crystal; space group; case; method; result; experimental value
Pt3In7; Im-3m; Al_Pt center, sublattice concentration 1/12; r2SCAN meta-GGA; "unit-cell edge length a 9.534 Å; mean dopant-site bond length (CN = 9) 2.892 Å; lattice volume change on a per-atom basis 0.960 %"; -
ordered Sc4.5Al1.5N; P-3m1; Fe_Al center (site 2 of 2), sublattice concentration 1/6; r2SCAN meta-GGA; "unit-cell edge length a 6.247 Å; unit-cell edge length c 7.661 Å; mean dopant-site bond length (CN = 12) 3.102 Å; lattice volume change on a per-atom basis -0.190 %"; -
SrCd2; Imma; -; r2SCAN meta-GGA; "unit-cell edge length a 5.090 Å; cell parameter along the b axis 8.094 Å; unit-cell edge length c 8.448 Å; mass density 5.963 g/cc; mean NN distance 3.110 Å; min. internuclear distance 2.926 Å"; a = 5.046, b = 8.008, c = 8.451 Å (diffraction, on the paper's own axes)
ZrMn6AlSn5; P-6m2; Sb substituting for Sn (site 2 of 4), 6.67% Sb; DFT (PBEsol); "unit-cell edge length a 5.265 Å; unit-cell edge length c 8.732 Å; mean dopant-site bond length (CN = 6) 2.613 Å; lattice volume change on a per-atom basis -0.033 %"; -
NaLaTl2I6; R3; Li_Na center, sublattice concentration 1/4; r2SCAN meta-GGA; "unit-cell edge length a 8.509 Å; unit-cell edge length c 21.58 Å; mean dopant-site bond length (CN = 6) 3.109 Å; lattice volume change on a per-atom basis -1.494 %"; -
NbRh; Pmma; Cr_Nb center (site 1 of 2), sublattice concentration 1/12; r2SCAN meta-GGA; "unit-cell edge length a 13.64 Å; cell parameter along the b axis 2.843 Å; unit-cell edge length c 4.802 Å; mean dopant-site bond length (CN = 12) 2.778 Å; lattice volume change on a per-atom basis -0.846 %"; -
LiBeN; P21/c; P substituting for N, 1 in 16; HSE06 hybrid DFT; "unit-cell edge length a 4.599 Å; cell parameter along the b axis 4.792 Å; unit-cell edge length c 5.837 Å; mean dopant-site bond length (CN = 3) 2.063 Å; lattice volume change on a per-atom basis 5.100 %"; -
Ni2CuIn2; -; (11-20)-oriented slab, approximately 8 Å thick, indexed in the unit cell of the ordered structure; DFT (PBEsol); "unit-cell edge length a 5.056 Å; cell parameter along the b axis 7.309 Å; mean NN distance 2.482 Å; distance between the outermost atomic planes 6.967 Å"; -
LaPd4Ge2; P42/mnm; -; r2SCAN meta-GGA; "unit-cell edge length a 7.958 Å; unit-cell edge length c 3.922 Å"; -
zinc aluminum telluride (ZnAl2Te4); P-42m; Ga_Zn center, sublattice concentration 1/4; r2SCAN meta-GGA; "unit-cell edge length a 5.954 Å; unit-cell edge length c 6.165 Å; mean dopant-site bond length (CN = 4) 2.798 Å; lattice volume change on a per-atom basis 1.361 %"; -
BaMgBiH; P4/nmm; -; HSE06 hybrid DFT; "unit-cell edge length a 4.718 Å; unit-cell edge length c 9.544 Å; mass density 5.810 g/cc; mean NN distance 2.826 Å; min. internuclear distance 2.690 Å"; -
Ti3Rh; Cmcm; -; r2SCAN meta-GGA; "unit-cell edge length a 6.390 Å; cell parameter along the b axis 8.895 Å; unit-cell edge length c 4.394 Å"; -
Mg5Ga2; C2/c; Al substituting for Ga, 1 in 8; DFT (PBEsol); "unit-cell edge length a 9.174 Å; cell parameter along the b axis 13.61 Å; unit-cell edge length c 5.972 Å; mean dopant-site bond length (CN = 10) 2.939 Å; lattice volume change on a per-atom basis 0.655 %"; -
1T-SiTe2; P-3m1; Nb substituting for Si, 1 in 18; r2SCAN+D3(BJ); "unit-cell edge length a 3.792 Å; unit-cell edge length c 6.744 Å; mean dopant-site bond length (CN = 6) 2.766 Å; lattice volume change on a per-atom basis 0.616 %"; -
Nb20LiGa15; Amm2; -; r2SCAN meta-GGA; "unit-cell edge length a 10.86 Å; cell parameter along the b axis 13.82 Å; unit-cell edge length c 7.931 Å"; -
HfSn2S2Se4; P3m1; -; r2SCAN+D3(BJ); "unit-cell edge length a 3.753 Å; unit-cell edge length c 18.43 Å"; -